Simulation summary

1. zirconium germanide (Zr₂Ge) in I4/mcm, compare: mixture: GGA-PBEsol GGA-PBEsol bandgap E_g 0.00 eV
2. Zr₂CS MAX phase in P6₃/mmc, compare: mixture: GGA-PBEsol GGA-PBEsol bandgap E_g 0.00 eV [lab value: band gap 0 eV (211 MAX phase, hexagonal, metallic, no gap)]